Simulation summary

1. HgPbCl6 [R-3], on the lattice of HgSnCl6: DFT (PBEsol) (remark: doubtful) mean clamped-ion dielectric constant 6.535, directionally averaged long-wavelength refractive index 2.556
2. Pb2HfSnO6 [No. 146]: DFT (PBEsol) elastic stiffness coefficient c13 23.42 GPa, elastic stiffness coefficient c33 15.60 GPa, elastic stiffness coefficient c44 16.80 GPa, ν (Hill average) 0.251, polycrystalline P-wave velocity 2.886 km s⁻¹, transverse acoustic velocity vT in polycrystalline form 1.665 km s⁻¹
3. IrPTe [No. 29]: BEEF-vdW theoretical energy gap 0.80 eV
4. SrCaHf2N4 [No. 99]: DFT-LDA volume 15.5 A^3/atom
5. Rb2LiIrCl6 [No. 87]: rMS-RPBEl (remark: doubtful) ΔHf -1.23 eV atom⁻¹
6. ReO3-type CaHfF6: r2SCAN meta-GGA (remark: doubtful: two programs disagree under PBEsol; without LO-TO splitting) highest optical phonon frequency at Γ 641 cm-1
7. Sc2O2Se [No. 164]: MS-PBEl effective mass of electrons 0.78 m₀
8. Nb3Ru4Cu [I4/mmm]: HSE06 hybrid DFT theoretical energy gap 0.00 eV
9. Lu2BiSbO6 [No. 146]: r2SCAN meta-GGA volume 16.6 A^3/atom
10. hcp Ca [P63/mmc]: DFT (PBEsol) volume 40.8 A^3/atom [experiment: Ca (Fm-3m): volume = 43.63 Å³/atom (299 K, diffraction)]
11. PtGaSi [No. 129]: HSE06 hybrid DFT theoretical energy gap 0.00 eV
12. Ta2Nb3CN4 [P-6m2]: r2SCAN meta-GGA ρ(300 K) 26.0 micro-ohm cm